Computed values

## BaLu2V2O7 (Imm2)
PBE+U results
net spin moment: 0.33 μB per atom

## Mn₃SnN (No. 221), constrained to the Mn₃GaN lattice
SCAN results
net spin moment: 1.77 μB per atom
lab value: unstrained Mn3SnN (perovskite, Pm-3m): saturation moment per atom = 0.396 μB (ferromagnetic, per Mn atom)

## Li₂NiW₂O₈ (No. 2), -1.5% (010) biaxial strain, out-of-plane dimension fixed
DFT-PBEsol results
net spin moment: 0.15 μB per atom

## PbFe₂HfO₆ (No. 155)
RPBE results
net spin moment: 0.61 μB per atom

## BaSrRu₂O₆ (No. 123), -4.5% isotropic strain within the (001) plane
DFT (LDA) results
remark: doubtful
net spin moment: 0.00 μB per atom

## MoNi2Sn (Fm-3m), +1.5% biaxial strain in the (001) plane, other dimensions held
DFT-PBEsol results
net spin moment: 0.29 μB per atom

## BaMnSb₂ (No. 139), +3% (001) biaxial strain, out-of-plane dimension fixed
DFT (LDA) results
net spin moment: 0.00 μB per atom

## PdFe (No. 221)
DFT-PBE results
remark: not the ground state
net spin moment: 1.74 μB per atom
lab value: Fe0.5Pd0.5 (alloy, Fm-3m): saturation moment per atom = 1.604 μB

## SrCaRu₂O₆ (No. 121), +3% strain applied along the [110] axis
r²SCAN+D3(BJ) results
net spin moment: 0.40 μB per atom

## LiCo₂BiO₄ (No. 129)
PBE+U results
net spin moment: 0.00 μB per atom

## IrMn (P4/mmm), -1.5% uniaxial strain along [110]
DFT-PBEsol results
remark: doubtful
net spin moment: 0.48 μB per atom

## Fe₂Co₂PdNi₃ (No. 25), +3% (001) biaxial strain, out-of-plane dimension fixed
DFT-PBEsol results
net spin moment: 1.41 μB per atom

## Cu₃CoN (No. 160)
DFT-PBEsol results
net spin moment: 0.11 μB per atom

## SrFe₂Si₂O₈ (No. 147)
PBE+U results
net spin moment: 0.00 μB per atom

## FeCoPd (No. 25)
DFT-PBE results
net spin moment: 1.63 μB per atom

## Mn₃FeNi₃O₈ (No. 12)
PBE+U results
net spin moment: 0.09 μB per atom

## ReFe₂Si (No. 225), constrained to the MnFe₂Si lattice
DFT-PBE results
net spin moment: 0.64 μB per atom

## Mn3NiN (Pm-3m)
DFT-PBEsol results
net spin moment: 1.42 μB per atom

## ζ-Mn2N (Pbcn)
DFT (LDA) results
net spin moment: 1.13 μB per atom

## ilmenite-type MnNiO₃, -2.4% isotropic strain within the (112̄0) plane
PBE+U results
net spin moment: 0.20 μB per atom
lab value: unstrained MnNiO3 (R-3): saturation moment per atom = 0.152 μB (0 K)

## Mg₃B₂VO₈ (No. 26)
DFT-r2SCAN results
net spin moment: 0.07 μB per atom

## trichromium silicide (Cr₃Si) (No. 225), +2% isotropic strain within the (110) plane
revPBE results
remark: doubtful
net spin moment: 0.49 μB per atom

## ScNbFe4 (P-6m2)
revPBE results
net spin moment: 0.99 μB per atom
lab value: Sc0.5Nb0.5Fe2 (alloy, P63/mmc): saturation moment per atom = 0.1433 μB (4 K, magnetometry)

## PtFe (Pm-3m), on the lattice of CoFe
r²SCAN+rVV10 results
net spin moment: 1.68 μB per atom
lab value: unstrained PtFe (P4/mmm): saturation moment per atom = 1.7 μB (magnetization)